Simulation summary

compound & symmetry & system & method & theoretical band gap [eV] & measured \\
\hline
rock-salt sodium bromide & No. 225 & geometry from r2SCAN plus rVV10 nonlocal correlation & HSE & 5.50 & band gap = 7.1 eV \\
KInTe$_{2}$O$_{6}$ & No. 62 & - & MS2 & 3.12 & - \\